DFT results

According to PET-MAD-S 1.6 (machine-learned potential), Ag2CuAl3 (No. 156) (remark: without LO-TO splitting) has a highest Γ-point phonon frequency of 345 cm^-1.
At the SevenNet-l3i5 (machine-learned potential) level, Ca4SnGeS6 (No. 12) (remark: without LO-TO splitting) shows a highest Γ-point phonon frequency of 241 cm^-1.
According to MACE-MPA-0 (machine-learned potential), Pd2Cu3In2 (No. 12) (remark: without LO-TO splitting) has a highest Γ-point phonon frequency of 181 cm^-1.
According to DFT-PBEsol, TiAg2Al5 (No. 139) (remark: without LO-TO splitting) has a highest Γ-point phonon frequency of 329 cm^-1.
According to SevenNet-0 (machine-learned potential), Cs5KBi2 (No. 187) (remark: without LO-TO splitting) has a highest Γ-point phonon frequency of 89 cm^-1.
According to DFT (r2SCAN), dolomite CaMgC2O6 (R-3) (-0.8% uniaxial strain along [11-20]) (remark: without LO-TO splitting) has a highest Γ-point phonon frequency of 1456 cm^-1. In the lab, unstrained CaMgC2O6 (R-3) shows a highest zone-centre phonon of 1441 cm⁻¹ (295 K, Raman).
At the PET-OMat-S (machine-learned potential) level, Hf4CoNi3Si4 (No. 25) (remark: without LO-TO splitting) shows a highest Γ-point phonon frequency of 364 cm^-1.
According to SevenNet-l3i5 (machine-learned potential), RbYIn2Br6 (R3) (remark: without LO-TO splitting) has a highest Γ-point phonon frequency of 155 cm^-1.